Computed values

With r2SCAN, we obtain for Sc2Sr4C (space group I41/amd, No. 141) (P = 4.5 GPa) an a-axis length of 5.379 Å, a c-axis length of 30.07 Å, a ρ_calc of 3.454 g cm⁻³, an average nearest-neighbor distance of 2.754 Å, a d_min(C–first shell) of 2.492 Å and a maximum first-shell C–neighbour separation r_max of 2.695 Å.
Calculations on LaNiO6Br (space group P312) (spins parallel) with PBEsol yield an a-axis length of 5.046 Å, a c-axis length of 5.115 Å, a ρ_calc of 5.498 g cm⁻³ and an average nearest-neighbor distance of 1.916 Å.
Calculations on ordered CdS0.6Te0.4 (space group Imm2, No. 44) (biaxially strained by -0.75% in the (010) plane) with HSE06 yield an a-axis length of 4.316 Å, a b of 22.04 Å, a c-axis length of 6.062 Å, a ρ_calc of 5.262 g cm⁻³, an average nearest-neighbor distance of 2.601 Å and a d_min(Cd–first shell) of 2.539 Å.
With PBEsol, we obtain for NpAl3 (space group Pm-3m) (remark: not the ground state) an a-axis length of 4.212 Å, a ρ_calc of 7.065 g cm⁻³, an average nearest-neighbor distance of 2.979 Å, a d_min(Al–first shell) of 2.979 Å and a maximum first-shell Al–neighbour separation r_max of 2.979 Å. Measurements on it find a = 4.262 Å and a density of 6.817 g/cm³ (X-ray density).
Calculations on LuNbSe4 (space group C2/c) (+0.5% biaxial strain in the (001) plane) with r2SCAN yield an a-axis length of 8.116 Å, a b of 14.09 Å, a c-axis length of 6.406 Å, a ρ_calc of 6.631 g cm⁻³, an average nearest-neighbor distance of 2.568 Å and a lattice strain Δd/d0 of the (001) planes of -0.393 %.
Calculations on Bi2AsSe2 (space group C2/m, No. 12) with r2SCAN+D3(BJ) yield an a-axis length of 11.12 Å, a b of 4.138 Å, a c-axis length of 13.06 Å, a ρ_calc of 7.797 g cm⁻³, an average nearest-neighbor distance of 2.660 Å and a β angle of the conventional unit cell of 112.7 degrees.
With HSE06+D3, we obtain for C6Al2Cl10N2S4 (space group P-1, No. 2) an a-axis length of 7.229 Å, a b of 7.343 Å, a c-axis length of 11.37 Å, a ρ_calc of 1.910 g cm⁻³, an average nearest-neighbor distance of 1.758 Å and a d_min(Cl–first shell) of 1.677 Å. In experiments on C6Al2Cl10N2S4 (P-1), a = 7.202, b = 7.229, c = 11.284 Å (293 K, X-ray diffraction, on the paper's own axes).
Calculations on Ag5MgSr (space group I-4m2, No. 119) (biaxially strained by -1% in the (001) plane) with r2SCAN yield an a-axis length of 7.192 Å, a c-axis length of 5.528 Å, a ρ_calc of 7.565 g cm⁻³, an average nearest-neighbor distance of 2.830 Å, a d_min(Mg–first shell) of 2.764 Å and a maximum first-shell Mg–neighbour separation r_max of 2.949 Å.
With r2SCAN+rVV10, we obtain for Al3B3N4P2 (space group P3m1, No. 156) an a-axis length of 2.901 Å, a c-axis length of 17.39 Å, a ρ_calc of 3.032 g cm⁻³ and an average nearest-neighbor distance of 1.732 Å.
Calculations on TiAl2BaO6 (space group R-3, No. 148) (67% unlike-species pairs, R-3 ordering) with HSE06 yield an a-axis length of 4.971 Å, a c-axis length of 18.75 Å, a ρ_calc of 4.160 g cm⁻³ and an average nearest-neighbor distance of 1.965 Å.
With r2SCAN, we obtain for Pd7Ti (space group Fm-3m, No. 225) (P = 3 GPa) an a-axis length of 7.777 Å, a ρ_calc of 11.19 g cm⁻³, an average nearest-neighbor distance of 2.750 Å and an average of the 12 shortest interatomic distances from the Ti site of 2.750 Å.
Calculations on NbZr4CN4 (space group R3m, No. 160) (biaxially strained by +2.4% in the (0001) plane) with r2SCAN yield an a-axis length of 3.320 Å, a c-axis length of 38.80 Å, a ρ_calc of 7.070 g cm⁻³, an average nearest-neighbor distance of 2.299 Å, a d_min(Zr–first shell) of 2.285 Å and a maximum first-shell Zr–neighbour separation r_max of 2.356 Å.
Calculations on TiAl3-type Pd3Ta (biaxially strained by -0.5% in the (110) plane) with r2SCAN yield an a-axis length of 3.899 Å, a c-axis length of 7.974 Å, a ρ_calc of 13.70 g cm⁻³, an average nearest-neighbor distance of 2.745 Å, a d_min(Pd–first shell) of 2.745 Å and a maximum first-shell Pd–neighbour separation r_max of 2.789 Å. As measured, unstrained Pd3Ta (D022, I4/mmm) has a = 3.88, c = 7.978 Å.
With r2SCAN, we obtain for Co4NbTi2Ge4 (space group Immm, No. 71) an a-axis length of 3.690 Å, a b of 6.500 Å, a c-axis length of 12.40 Å, a ρ_calc of 7.980 g cm⁻³, an average nearest-neighbor distance of 2.402 Å and a d_min(Ti–first shell) of 2.672 Å.
With rev-vdW-DF2, we obtain for VMoS2Se2 (space group P-6m2, No. 187) an a-axis length of 3.239 Å, a c-axis length of 12.34 Å, a ρ_calc of 5.467 g cm⁻³ and an average nearest-neighbor distance of 2.450 Å.
With rVV10, we obtain for silicon monotelluride (space group Cm, No. 8) an a-axis length of 5.043 Å, a b of 13.57 Å, a c-axis length of 4.123 Å, a ρ_calc of 4.153 g cm⁻³, an average nearest-neighbor distance of 2.478 Å and a β angle of the conventional unit cell of 118.1 degrees.
Calculations on Co6SiSb (space group P4/mmm, No. 123) with PBEsol yield an a-axis length of 3.556 Å, a c-axis length of 7.028 Å, a ρ_calc of 9.409 g cm⁻³, an average nearest-neighbor distance of 2.433 Å, a d_min(Si–first shell) of 2.406 Å and a maximum first-shell Si–neighbour separation r_max of 2.514 Å.
With r2SCAN, we obtain for CsGeTaS5 (space group P-1) (+2.4% biaxial strain in the (001) plane) an a-axis length of 7.257 Å, a b of 7.651 Å, a c-axis length of 9.283 Å, a ρ_calc of 4.009 g cm⁻³, an average nearest-neighbor distance of 2.417 Å and a d_min(Ta–first shell) of 2.296 Å. In experiments on CsGeTaS5 (P-1), a = 7.012, b = 7.202, c = 9.267 Å (cell quoted from ICSD entry 417875, on the paper's own axes). In experiments on unstrained CsGeTaS5 (triclinic, P-1), the density is 4.363 g/cm³ (calculated from X-ray cell).
With r2SCAN, we obtain for Zn5Hg3S5Se3 (space group P3m1, No. 156) an a-axis length of 3.991 Å, a c-axis length of 26.70 Å, a ρ_calc of 5.977 g cm⁻³, an average nearest-neighbor distance of 2.416 Å, a d_min(Zn–first shell) of 2.320 Å and a maximum first-shell Zn–neighbour separation r_max of 2.456 Å.
With r2SCAN, we obtain for Hf3Y4 (space group I4/mmm, No. 139) (biaxially strained by +1% in the (001) plane) an a-axis length of 3.317 Å, a c-axis length of 35.64 Å, a ρ_calc of 7.546 g cm⁻³, an average nearest-neighbor distance of 3.254 Å, a d_min(Hf–first shell) of 3.095 Å and a maximum first-shell Hf–neighbour separation r_max of 3.449 Å.
With r2SCAN, we obtain for AgMnSc2C (space group P4/mmm, No. 123) an a-axis length of 4.579 Å, a c-axis length of 3.901 Å, a ρ_calc of 5.375 g cm⁻³, an average nearest-neighbor distance of 2.297 Å, a d_min(Mn–first shell) of 1.950 Å and a maximum first-shell Mn–neighbour separation r_max of 1.950 Å.
Calculations on Zn2Pt5Nb (space group I4/mmm, No. 139) (biaxially strained by -1% in the (001) plane) with r2SCAN yield an a-axis length of 3.926 Å, a c-axis length of 15.45 Å, a ρ_calc of 16.72 g cm⁻³, an average nearest-neighbor distance of 2.697 Å, a d_min(Zn–first shell) of 2.670 Å and a maximum first-shell Zn–neighbour separation r_max of 2.779 Å.
With HSE06, we obtain for Ga2InPAs2 (space group P3m1) (-3% biaxial strain in the (0001) plane) an a-axis length of 3.943 Å, a c-axis length of 20.25 Å, a ρ_calc of 5.298 g cm⁻³, an average nearest-neighbor distance of 2.425 Å, a d_min(As–first shell) of 2.430 Å and a maximum first-shell As–neighbour separation r_max of 2.620 Å.
With r2SCAN, we obtain for V2Nb5 (space group I4/mmm, No. 139) (biaxially strained by -2.4% in the (001) plane) an a-axis length of 3.148 Å, a c-axis length of 23.07 Å, a ρ_calc of 8.230 g cm⁻³, an average nearest-neighbor distance of 2.741 Å, a d_min(V–first shell) of 2.629 Å and a maximum first-shell V–neighbour separation r_max of 3.338 Å.